Calculated properties

| Formula | Symmetry | Case | Theory | Remark | Computed band gap [eV] | experimental value |
|---|---|---|---|---|---|---|
| trigonal Se | P3121, trigonal | - | DFT-LDA | - | 0.27 | band gap = 1.8 eV (grey (trigonal)) |
| trigonal Mn2NiS2Se | P3m1, trigonal | biaxially strained by +2% in the (11-20) plane | GGA-PBE | - | 0.00 | - |
| LaCl3 (lanthanum chloride) | - | ultrathin sheet | GGA-PBEsol | - | 4.81 | - |
| monoclinic intermetallic VNbMo2 | P2/m, monoclinic | with the lattice vectors of TaNbMo2 | revPBE | - | 0.00 | - |
| tetragonal LuSi2TaO8 | I-4, tetragonal | biaxially strained by +2.4% in the (001) plane | HSE06@PBE | - | 5.18 | - |
| Al5BN3P3 | Cm | - | GGA-PBEsol | - | 0.00 | - |
| orthorhombic Cd5S2Se2Te | Imm2, orthorhombic | - | GGA-PBE | - | 0.37 | - |
| HgMg3S3Se | P3m1 | - | HSE06 hybrid DFT | - | 2.18 | - |
| orthorhombic BaPbZr2O6 (barium lead zirconium oxide) | Pmm2, orthorhombic | biaxially strained by +1.5% in the (100) plane | HSE06 hybrid DFT | - | 4.89 | - |
| tetragonal AgI | P4/nmm, tetragonal | - | HSE06 hybrid DFT | - | 1.96 | AgI (phase not stated): band gap = 2.8 eV (298 K) |
| monoclinic YSc7N8 (yttrium scandium nitride) | P2/m, monoclinic | - | revPBE | doubtful: so small a gap may close between the k-points | 0.04 | - |
| VO2 | Fm-3m | at 3 GPa | GGA-PBE | - | 0.00 | VO2 (monoclinic M1, P21/c) at ambient pressure: band gap = 0.6 eV |
| monoclinic GeSi2N4 | P21/m, monoclinic | biaxially strained by -1% in the (001) plane | HSE06@PBE | - | 5.08 | - |
| monoclinic H3TeCCl3 | P21/c, monoclinic | under uniaxial strain of +1% in the [010] direction | HSE06@PBE | - | 3.97 | - |
| Fe3Ni | Pm-3m | on the lattice of Fe3Pd | r2SCAN meta-GGA | - | 0.00 | - |
| monoclinic NbPO5 | Cc, monoclinic | - | r2SCANh | doubtful: the cell's symmetry or starting geometry may have kept it from a lower structure | 3.94 | - |
| barium monoferrite (BaFe2S4) | - | biaxially strained by +0.8% in the (001) plane | r2SCAN+rVV10 | - | 1.22 | - |
| orthorhombic NiB (nickel boride) | Cmcm, orthorhombic | under uniaxial strain of +1.5% in the [001] direction | GGA-PBEsol | - | 0.00 | unstrained NiB (Cmcm): band gap = 0 eV (metallic, no gap) |
| orthorhombic In4Ga4As3Sb5 | Pmm2, orthorhombic | - | TPSS | - | 0.00 | - |
| CdHgS2 | P-4m2 | - | PBE0 | - | 1.70 | - |
| trigonal WMoSSe3 | P3m1, trigonal | - | rev-vdW-DF2 | - | 0.78 | - |
| cubic NaBaCeAsO6 | F-43m, cubic | - | HSE06 hybrid DFT | - | 3.67 | - |
| LiNbO3 | R-3 | R3 order with 57% unlike pairs | GGA-PBE | - | 3.11 | LiNbO3 (R3c): band gap = 4.19 eV (ultraviolet reflectivity) |
| tetragonal ordered Hf0.5Ti0.5O2 | P4/nbm, tetragonal | - | GW (G0W0@PBE) | - | 4.75 | Hf0.5Ti0.5O2 (orthorhombic, Pbcn): optical gap = 3.42 eV (nanostructure, nanocrystalline sputtered film, allowed indirect transition, optical transmission) |